Simulation summary

Q: What does r2SCAN give for Tl2Te3 (space group #15)?
A: The mean atomic volume is 34.8 Å^3/atom.
When Tl2Te3 (Cc) is measured, the volume is 32.91 Å³/atom (diffraction).

Task: estimate the r2SCAN result for InAlTeO6 (space group #149).
Answer: high-frequency dielectric constant ε_∞ (r2SCAN) 3.71

Q: What does HSE06 give for Ag2InGaSe4 (space group #82)?
A: The formation energy per atom is -0.57 eV/atom.

Q: What does r2SCAN give for α′-Ga2S3 (space group #9)?
A: The maximum thickness-extensional electromechanical coupling k_t² is 0.5 %, the d_33,max is 3.2 pC/N, the maximum longitudinal piezoelectric constant e_33 is 0.17 C m⁻², the max. clamped-film piezoelectric constant e31,f is 0.24 C m⁻², the maximum piezoelectric voltage constant g_33 is 43.2 mV m/N and the highest thin-film figure of merit for energy harvesting (e31,f²/ε) is 0.5 GPa.

Task: estimate the PBEsol result for TaBe2B3 (space group #156).
Answer: net magnetization 0.00 μB per atom

Task: estimate the r2SCAN+rVV10 result for MgSnTe2 (space group #156).
Answer: mean atomic volume 33.7 Å^3/atom

Task: estimate the r2SCAN result for Sr(ClO2)2 (space group #38).
Answer: formation energy per atom -0.78 eV/atom

Q: What does r2SCAN give for ZrOS (space group P213)?
A: The ρ_calc is 4.94 g/cc, the energy relative to the most stable decomposition products is -31 meV per atom and the E_coh is 6.63 eV/atom.
When it is measured, the density is 4.87 g/cm³ (cubic).

Q: What does scattering in proportion to the density of states in r2SCAN with spin-orbit coupling give for SrCuN (space group P42/mmc) (temperature: 300)?
A: The thermopower of the undoped material at room temperature with DOS-proportional scattering is -108 μV/K.

Task: estimate the r2SCAN result for Zr3P (space group #62).
Answer: mean atomic volume 19.9 Å^3/atom

Task: estimate the PBEsol result for CaAl2S4 (space group #82).
Answer: ρ_calc 2.40 g/cc

Q: What does r2SCAN with independent particles and HSE06's gap, where absorption reaches 1 per μm give for Mg2CdMoO6 (space group #146) (gap: HSE06, wavelength: 589, thickness: 500) (remark: by direct transitions alone, 0.11 eV above the indirect gap)?
A: The optical absorption edge taken at α = 1 μm⁻¹ is 3.58 eV.